Formula, Space group, System, Theory, Remark, Result, experimental value
Ta₄Co₃, No. 191, -, HSE06 hybrid DFT, -, computed band gap Eg 0.00 eV, -
B2S2O9, C2, -, MS1, -, conduction-band effective mass 0.62 m_0, -
C₁₈H₁₀S₄, No. 2, at 6 GPa, r2SCAN+rVV10, -, computed band gap Eg 0.62 eV, -
KReF₆, No. 225, -, SevenNet-0 (machine-learned potential), -, softest optical mode frequency at q = 0 (negative if unstable) -42.45 cm^-1, -
CsNpAgS₃, No. 63, +2.4% biaxial strain in the (001) plane, GGA-PBEsol, -, cell volume per atom 27.2 Å³/atom, "unstrained CsNpAgS3 (Cmcm): volume 26.86 Å³/atom (100 K, diffraction)"
B19 TiAu, No. 51, at 10 GPa, LDA (VWN), doubtful: the smearing may have much effect on the result, net magnetic moment μ 0.00 μ_B/atom, -
Hf₅S₆Te₄, No. 156, +1.5% biaxial strain in the (0001) plane, HSE06+D3(BJ), -, computed band gap Eg 0.37 eV, -
Si₂Ge₃C, No. 8, -, vdW-DF3-opt2, -, cell volume per atom 17.5 Å³/atom, -
Rb5AgO2S, P4/mmm, -, r2SCAN meta-GGA, -, computed minimum direct energy gap 1.699 eV, -
TaNb2Mo3, P2/m, -1% biaxial strain in the (001) plane, r2SCAN meta-GGA, -, "density of electronic states g(E) within roughly 0.2 eV on either side of the Fermi level 0.644 states/eV per atom; strain energy 2.578 meV atom⁻¹; average in-plane normal stress (+ tensile, − compressive) -2.115 GPa", -
NbGaF₃, No. 221, -, SevenNet-l3i5 (machine-learned potential), -, max. Γ phonon freq. (computed cell) 341.5 cm^-1, -
C15 UAl₂, -, +1% uniaxial strain along [001], TM, -, computed band gap Eg 0.00 eV, "unstrained UAl2 (Fd-3m): band gap 0 eV (a metal, no gap)"
Hf₂NiCu₃AlGa, No. 156, -, vdW-DF3-opt2, -, density of electronic states g(E) within roughly 0.4 eV on either side of the Fermi level 0.439 states/eV per atom, -
Ge₂Si₇C, No. 44, +1.5% shear strain between [010] and [100], vdW-DF2, -, strain energy 0.716 meV atom⁻¹; tangential stress 0.770 GPa, -
GaAl3N2P2, P3m1, -, HSE12, -, computed minimum direct energy gap 0.361 eV, -
Ba2Pt3CuSn4, P-4m2, at 1.5 GPa, PET-OMat-S (machine-learned potential), -, cell volume per atom 24.3 Å³/atom, -